Calculations on Al$_{6}$CoCu$_{2}$ (I4/mmm, no. 139) (3 GPa) with DFT (LDA) yield a density of electronic states g(E) within roughly 0.2 eV on either side of the Fermi level of 0.399 states/eV per atom.
Calculations on BiSe$_{4}$Ta (Cmmm, no. 65) with DFT (r2SCAN) yield a density of electronic states g(E) within roughly 0.2 eV on either side of the Fermi level of 0.160 states/eV per atom.
With TPSS, we obtain for Co$_{2}$NiSi$_{3}$ (P$\bar{3}$m1, no. 164) a density of electronic states g(E) within roughly 0.2 eV on either side of the Fermi level of 0.467 states/eV per atom.
Calculations on monoclinic tungsten diphosphide (uniaxial strain ε = +2% along [001]) with DFT-PBEsol yield a density of electronic states g(E) within roughly 0.2 eV on either side of the Fermi level of 0.245 states/eV per atom, a strain energy of 5.425 meV/atom and a uniaxial stress (+ tensile, − compressive) of 6.088 GPa.
With DFT-PBE, we obtain for theta-tantalum(III) nitride (P$\bar{6}$m2, no. 187) (under biaxial strain of +1% in the (0001) plane, other dimensions fixed) a density of electronic states g(E) within roughly 0.2 eV on either side of the Fermi level of 0.035 states/eV per atom, a strain energy of 5.076 meV/atom and a mean biaxial stress (tension positive) of 7.973 GPa.
Calculations on Li$_{3}$Zn (I4/mmm, no. 139) with DFT-PBEsol yield a density of electronic states g(E) within roughly 0.2 eV on either side of the Fermi level of 0.390 states/eV per atom and a mean magnitude of the group velocity on the Fermi surface of 8.225 10⁵ m/s.
With DFT (LDA), we obtain for AuNiSn$_{2}$ (P$\bar{6}$m2, no. 187) (-3.6% biaxial strain parallel to (0001)) a density of electronic states g(E) within roughly 0.2 eV on either side of the Fermi level of 0.392 states/eV per atom.
With WC, we obtain for ordered Zr$_{0.5}$Ti$_{0.5}$N (R$\bar{3}$m, no. 166) a density of electronic states g(E) within roughly 0.2 eV on either side of the Fermi level of 0.402 states/eV per atom.
Calculations on C$_{3}$Ti$_{2}$V (Immm, no. 71) with DFT (LDA) yield a density of electronic states g(E) within roughly 0.2 eV on either side of the Fermi level of 0.331 states/eV per atom.
With DFT-PBE, we obtain for CuIr (P4/mmm, no. 123) (using the AlCu cell parameters) a density of electronic states g(E) within roughly 0.2 eV on either side of the Fermi level of 1.573 states/eV per atom, a mean magnitude of the group velocity on the Fermi surface of 3.192 10⁵ m/s, a spin polarization P close to the Fermi level of -2.69 %, a maximum site-projected spin moment of 0.417 μB, a Drude plasma energy ħω_p averaged over directions of 6.850 eV and an unscreened plasma energy in the basal plane of 7.174 eV.
With LAK, we obtain for ordered Co$_{2}$Ge$_{0.5}$Sn$_{0.5}$ (P$\bar{6}$m2, no. 187) (7.5 GPa) a density of electronic states g(E) within roughly 0.2 eV on either side of the Fermi level of 0.919 states/eV per atom.
Calculations on CHfNZr (P4/mmm, no. 123) (3 GPa) with DFT-PBEsol yield a density of electronic states g(E) within roughly 0.2 eV on either side of the Fermi level of 0.232 states/eV per atom and a mean magnitude of the group velocity on the Fermi surface of 8.563 10⁵ m/s.
Calculations on WTaSe2Te2 (P-6m2) with DFT (r2SCAN) yield a density of electronic states g(E) within roughly 0.2 eV on either side of the Fermi level of 0.495 states/eV per atom.
With DFT (r2SCAN), we obtain for L10 MnGa (P4/mmm) a density of electronic states g(E) within roughly 0.2 eV on either side of the Fermi level of 0.475 states/eV per atom, a mean magnitude of the group velocity on the Fermi surface of 5.519 10⁵ m/s, a spin polarization P close to the Fermi level of -22.73 % and a maximum site-projected spin moment of 3.039 μB.
Calculations on CGe$_{4}$Si$_{4}$Ta (Imm2, no. 44) with DFT (r2SCAN) yield a density of electronic states g(E) within roughly 0.2 eV on either side of the Fermi level of 0.384 states/eV per atom.
Calculations on ordered Zr$_{0.5}$Ti$_{0.5}$C (R$\bar{3}$m, no. 166) with r2SCAN+SOC yield a density of electronic states g(E) within roughly 0.2 eV on either side of the Fermi level of 0.135 states/eV per atom.
Calculations on ordered Sn$_{0.25}$Ge$_{0.75}$ (R3m, no. 160) with r2SCAN+D3(BJ) yield a density of electronic states g(E) within roughly 0.2 eV on either side of the Fermi level of 0.032 states/eV per atom.
Calculations on C15 GdNi$_{2}$ with DFT (r2SCAN) yield a density of electronic states g(E) within roughly 0.2 eV on either side of the Fermi level of 0.429 states/eV per atom and a maximum site-projected spin moment of 6.823 μB.
Calculations on F$_{2}$MoP$_{2}$Pt (P3m1, no. 156) (1.5 GPa) with DFT-PBE (remark: doubtful) yield a density of electronic states g(E) within roughly 0.2 eV on either side of the Fermi level of 0.395 states/eV per atom.
Calculations on IrO$_{4}$Ru (Cmmm, no. 65) with LAK yield a density of electronic states g(E) within roughly 0.2 eV on either side of the Fermi level of 0.431 states/eV per atom.
Calculations on InS$_{2}$Ta (P6$_{3}$/mmc, no. 194) with DFT-PBEsol yield a density of electronic states g(E) within roughly 0.2 eV on either side of the Fermi level of 0.361 states/eV per atom.
With PBE+D3(BJ), we obtain for PtTe$_{2}$ (platinum ditelluride) (P$\bar{3}$m1, no. 164) a density of electronic states g(E) within roughly 0.2 eV on either side of the Fermi level of 0.438 states/eV per atom, a Voigt–Reuss–Hill shear modulus of 42.58 GPa, a modulus of elasticity (Hill average) of 106.8 GPa, an elastic constant C$_{11}$ of 165.8 GPa, an elastic constant C$_{12}$ of 53.43 GPa and an elastic constant C$_{13}$ of 45.86 GPa.
With PBE+D3(BJ), we obtain for TaSe$_{2}$ (tantalum(IV) selenide) (P6$_{3}$/mmc, no. 194) (2 GPa) a density of electronic states g(E) within roughly 0.2 eV on either side of the Fermi level of 0.819 states/eV per atom, a Drude plasma energy ħω_p averaged over directions of 3.086 eV, an unscreened plasma energy in the basal plane of 3.431 eV, a Drude plasma frequency for light polarized along c of 2.243 eV, a ⟨ρλ⟩ (orientational average) of 15.77 10⁻¹⁶ Ω m² and a basal-plane ρλ of 12.03 10⁻¹⁶ Ω m². Experimentally, TaSe2 (P63/mmc) has a plasma energy of 0.746 eV (along c, from the spectral weight below 2,000 cm⁻¹, by infrared reflectivity, on a single crystal). Experimentally, TaSe2 (P63/mmc) at ambient pressure has a plasma energy of 0.746 eV (single crystal, along c, polarised reflectivity).
Calculations on TiMoN2 (P-6m2) with DFT-PBEsol yield a density of electronic states g(E) within roughly 0.2 eV on either side of the Fermi level of 0.344 states/eV per atom and a mean magnitude of the group velocity on the Fermi surface of 2.077 10⁵ m/s.